Calculated properties

| formula | symmetry | functional | result | experiment |
|---|---|---|---|---|
| CuLaSiS4 | No. 82 | DFT (r2SCAN) | mean atomic volume 22 Å³ per atom | - |
| Li4Cr2TcO7 | P-1 | r²SCAN+rVV10 | computed smallest direct gap 1.78 eV | - |
| TiLi2N2 | No. 164 | an optimally tuned hybrid (PBE-based) | offset of the lowest direct gap above the band gap, calculated with the optimally tuned hybrid 0.66 eV; tuned SR EXX fraction 14.4 %; quadratic spread of the Wannier function used to tune the functional 1.76 Å² | - |
| FeTi4C3 | No. 156 | a learned potential, on a structure that the potential relaxed and DFT didn't | V_MLIP (MLIP-relaxed geometry, not DFT-relaxed) 11.25 Å³ per atom; ΔEf with both energy and relaxation from an ML potential instead of DFT -0.633 eV atom⁻¹; energy relative to competing phases from a machine-learning potential, on a geometry optimized with the potential but not with DFT 141 meV atom⁻¹ | - |
| Sc(OH)2Br | Pcca | r²SCAN+rVV10 | ρ 3.12 g/cm3; decomposition energy (negative if stable) 54 meV atom⁻¹; cohesive energy of the solid 4.72 eV atom⁻¹ | - |
| Ni3CaO6 | No. 12 | r²SCAN+U | mean atomic volume 11 Å³ per atom | - |
| CoF2·2H2O | C2/m | r²SCAN+rVV10 | computed smallest direct gap 1.62 eV | - |
| sodium triborate | No. 5 | hybrid DFT (HSE06) | mean atomic volume 11 Å³ per atom | NaB3O5 (P21/c): volume = 11.12 Å³/atom (diffraction) |
| TlBiF4 | I41/amd | hybrid DFT (HSE06) | computed smallest direct gap 4.59 eV | - |
| NiNa2Br4 | No. 65 | hybrid DFT (HSE06) | computed smallest direct gap 3.79 eV | - |
| Br2·H2O | No. 63 | r²SCAN+rVV10 | mean atomic volume 18 Å³ per atom | - |
| Ca5Co3O8 | F222 | r²SCAN+U | ΔHf -2.5 eV atom⁻¹ | - |